Computed values

monoclinic Ti2TaSe6 (C2/m, monoclinic), -3.6% biaxial strain in the (001) plane
functional: HSEsol
calculated band gap: 0.00 eV

triclinic C6H4BrNO2 (P1, triclinic), at 2 GPa
functional: HSE06+D3(BJ)
calculated band gap: 3.94 eV

cubic antiperovskite Ca3GeO, at 3 GPa
functional: r2SCAN
calculated band gap: 0.18 eV
lab value: Ca3GeO (Imma): optical gap = 0.8 eV (from a Tauc plot for a direct gap, at room temperature, by diffuse reflectance, on a pressed powder)

HfTaGaC (P-3m1)
functional: WC
calculated band gap: 0.00 eV

orthorhombic FePdOTe (Pmmn, orthorhombic), spins up-up-down-down
functional: PBEsol+SOC
calculated band gap: 0.00 eV

orthorhombic RhCaSe3 (Cmcm, orthorhombic)
functional: r2SCAN
calculated band gap: 0.00 eV

monoclinic SnCs3Sb3 (Cm, monoclinic)
functional: LDA
calculated band gap: 0.00 eV

monoclinic Sn4Co2Pd (C2/m, monoclinic), -0.8% biaxial strain in the (100) plane
functional: r2SCAN
calculated band gap: 0.00 eV

Hf4MoGa (P4/mcc)
functional: LDA (VWN)
calculated band gap: 0.00 eV

cubic manganese disulphide (MnS2) (Fd-3m, cubic), on the lattice of TiS2
functional: HSE06
calculated band gap: 0.18 eV
lab value: unstrained MnS2 (Pa-3): band gap = 2.0 eV (approximate value quoted from Zhou et al.)

Mo3Cd (Pm-3n)
functional: LDA
calculated band gap: 0.00 eV

trigonal Ti3Rh2Ni (P-3m1, trigonal)
functional: optB88-vdW
calculated band gap: 0.00 eV

rhombohedral Sc2GeO4 (R-3m, rhombohedral), at 6 GPa
functional: mTASK
calculated band gap: 2.97 eV

SnGeSeTe (R3m), +1% biaxial strain in the (10-10) plane
functional: HSE06
calculated band gap: 0.54 eV

FrKGaAgCl6 (F-43m), on the lattice of FrKScAgCl6
functional: WC
calculated band gap: 1.07 eV

trigonal Mo2S2SeTe (P3m1, trigonal), -2% biaxial strain in the (0001) plane
functional: GW (G0W0 from PBE)
calculated band gap: 1.10 eV